Simulation summary

[r2SCAN meta-GGA] magnesium palladium arsenide (Mg5Pd4As3) in P-43m, no. 215: average volume per atom = 18.8 Å3/atom
[r2SCAN meta-GGA] Y3BN3F3 in P63/m: average volume per atom = 12.4 Å3/atom
[HSE06 hybrid DFT] FMoNaO3 in P21/m, no. 11: average volume per atom = 13.7 Å3/atom
[r2SCAN meta-GGA] Br4NbSTl in C2, no. 5: average volume per atom = 31.6 Å3/atom
[r2SCAN+rVV10] Ba2Zn2I in P63/mmc: average volume per atom = 34.4 Å3/atom
[rev-vdW-DF2] Ge2O3 in R-3, no. 148: average volume per atom = 13.8 Å3/atom
[r2SCAN meta-GGA] intermetallic LaBe in P63/mmc, no. 194: average volume per atom = 22.6 Å3/atom
[DFT (PBEsol)] intermetallic Mg2PdGa in P63/mmc, no. 194: average volume per atom = 17.7 Å3/atom
[r2SCAN meta-GGA] yttrium fluoride (YF3) in Pm-3m, no. 221: average volume per atom = 20.6 Å3/atom [expt.: YF3 (Pnma): volume 11.96 Å³/atom (diffraction)]
[r2SCAN meta-GGA] CsCaLu(CN2)F4 in Pnma: average volume per atom = 19.5 Å3/atom
[r2SCAN+rVV10] BrCaTe2 in P-3m1, no. 164: average volume per atom = 32.2 Å3/atom
[r2SCAN+rVV10] ClF2NO in Cm, no. 8: average volume per atom = 13.6 Å3/atom